Calculated properties

[B3PW91] WMoSe2Te2 [P-6m2], -0.75% biaxial strain in the (0001) plane: theoretical smallest direct gap = 1.247 eV
[r2SCAN meta-GGA] monoclinic Zn2Mg5O7 [C2/m]: shortest distance from O to its first shell of neighbours = 2.091 Å, longest distance from O to its first shell of neighbours = 2.157 Å
[SevenNet-0 (machine-learned potential)] spinel Cr2ZnSe4, -1.6% [111] uniaxial strain: energy relative to the unstrained cell = 1.170 meV/atom, uniaxial stress, positive in tension = -1.085 GPa
[HSE06@PBE] SiO2 [P6322]: theoretical smallest direct gap = 7.277 eV; vs measured: SiO2 (P42/mnm): optical gap 8.75 eV (single crystal, 290 K, optical absorption threshold)